Cs2MnSe2 (Ibam): theory against experiment

Volume. Calculations give 37.47 Å³/atom with MACE-MPA-0 (machine-learned potential), 36.76 Å³/atom with DFT (r2SCAN), 35.6 Å³/atom with r2SCAN+rVV10, 37.22 Å³/atom with DFT (PBE) and 35.4 Å³/atom with DFT (PBEsol). Measurements give 36.33 Å³/atom (diffraction).